Simulation summary

formula & symmetry & case & functional & computed band gap [eV] & lab value \\
\hline
CuSiAsO & R3m & - & HSE & 1.63 & - \\
HgSn4SeTe4 & I4mm & - & GGA-PBEsol & 0.00 & - \\
PtRh3 & Pmm2 & - & HSE12s & 0.00 & - \\
NiIn2S4 & C2/m & - & HSE & 1.44 & - \\
ordered ScTe0.5S0.5 & P6_3/mmc & lattice fixed to that of Y2TeS & HSE & 0.00 & - \\
ordered Mg0.2Zn0.8Te & I-4 & - & r2SCAN0 & 3.39 & - \\
Cu2HgSnS4 & I-4 & - & HSE & 0.62 & Cu2HgSnS4 (I-42m): band gap 0.9 eV (powder, diffuse reflectance) \\
LaYGaAl & Amm2 & - & SCAN & 0.00 & - \\
IrRu7 & Fm-3m & lattice fixed to that of IrPt7 & HSE & 0.00 & - \\
Sc2AlN3 & C2/m & - & HSE & 1.37 & - \\
Heusler ScPd2Sn & Fm-3m & +1% uniaxial strain along [001] & HSE & 0.00 & unstrained ScPd2Sn (BiF3 type, Fm-3m): band gap 0 eV (a metal, no gap) \\
Cs2AuAlH6 & Cm & - & HSE & 4.84 & - \\
Mg6GeO8 & Fm-3m & under 12 GPa & GGA-PBEsol & 4.70 & - \\
CeIr & P6_3/mmc & - & HSE & 0.00 & - \\
Sc2Ag2AlIn & Pm & - & HSE & 0.00 & - \\
GaBr2I & P-1 & - & DD-r2SCANH & 5.40 & - \\
Hf3CN & R3m & - & HSE & 0.00 & - \\
ordered HfSb0.5As0.5Bi & P4mm & - & HSE & 0.00 & - \\
Pb3Sn2S2Se3 & R3m & - & LDA & 0.00 & - \\
Ca2Ni3Au & R-3m & - & GGA-PBEsol & 0.00 & - \\
TaNbTi2C3 & R3m & - & rev-vdW-DF2 & 0.00 & - \\
ordered Mg0.25Zn0.75ZrRh & I4mm & -2.4% uniaxial deformation along [001], cell otherwise fixed & HSE12s & 0.00 & - \\
Ag2CdGeS2Te2 & C2 & - & DD-RSH-CAM & 1.24 & - \\
Hf3Si4C7 & R3m & on the lattice of Ti3Si4C7 & r²SCAN & 1.04 & - \\